In experiments on NaInTe2 (I4/mcm), the volume is 31.53 Å³/atom (diffraction). We ran HSE on NaInTe₂ (I4/mcm) and found that its V/N is 31.6 Å³/atom.

We ran r²SCAN+rVV10 on GaAlO3 (Pna21) and found that its calculated density is 5.03 g/cc, its energy above the lowest-energy combination of other phases is 28 meV/atom and its atomization energy per atom is 5.80 eV per atom.

When Bi₃Se₂S (P3̄m1) is calculated with r²SCAN+D4, the shear modulus of elasticity is 17 GPa and the Young's modulus is 44 GPa.

We ran r²SCAN on CuHg₂InS₄ (Pmn2₁) and found that its calculated density is 6.26 g/cc, its energy above the lowest-energy combination of other phases is 16 meV/atom, its atomization energy per atom is 2.79 eV per atom and its DOS at EF is 0.00 per eV per atom.